Computed values

r2SCAN run on Sc6SeS5(10-1) surface [C2/m] finished: work function Φ = 2.72 eV
r2SCAN run on RhPdSn(210) surface [Pnma] finished: work function Φ = 4.64 eV
r2SCAN run on MnP-type PdSi(013) surface finished: work function Φ = 4.67 eV
r2SCAN run on MAB phase Mn2AlB2 [Cmmm], (041) surface finished: work function Φ = 4.63 eV
r2SCAN run on ZrMoGe(001) surface [Pnma] finished: work function Φ = 4.15 eV
r2SCAN+rVV10 run on Pd7InAs2 [I4/mmm], (118) surface finished: work function Φ = 4.92 eV
r2SCAN run on Y6P5(10-1) surface [C2/m] finished: work function Φ = 3.33 eV
r2SCAN run on Pd2In3(01-12) surface [P-3m1] finished: work function Φ = 4.52 eV
r2SCAN run on Zr3P(111) surface [P4_2/n] finished: work function Φ = 3.59 eV
r2SCAN+rVV10 run on ordered FeGe0.5Si0.5(110) surface [P4/mmm], spin-restricted finished: work function Φ = 4.87 eV
r2SCAN run on gamma-Ga(001) surface finished: work function Φ = 4.25 eV [observed: Ga (Cmce): work function 4.2 eV]
r2SCAN run on α-Gd(20-21) surface finished: work function Φ = 3.21 eV [observed: Gd (P63/mmc): work function 3.1 eV]